Benchmark for MoPt2-type VNi2

### Volume
| source | value | notes |
|---|---|---|
| PET-MAD-S 1.6 (machine-learned potential) | 11.09 Å³/atom | calculated |
| vdW-DF3-opt1 | 11.01 Å³/atom | calculated |
| hybrid DFT (HSE06) | 11 Å³/atom | calculated |
| DFT (PBE) | 11.46 Å³/atom | calculated |
| vdW-DF3-opt2 | 11.14 Å³/atom | calculated |
| HISS | 10.83 Å³/atom | calculated |
| DFT (LDA) | 10.65 Å³/atom | calculated |
| HSE12s | 10.89 Å³/atom | calculated |
| vdW-DF-cx | 11.06 Å³/atom | calculated |
| BEEF-vdW | 11.57 Å³/atom | calculated |
| SevenNet-l3i5 (machine-learned potential) | 11.41 Å³/atom | calculated |
| DFT (PBEsol) | 10.99 Å³/atom | calculated |
| DFT (r2SCAN) | 11.1 Å³/atom | calculated |
| optB86b-vdW | 11.2 Å³/atom | calculated |
| measured | 11.57 Å³/atom | diffraction |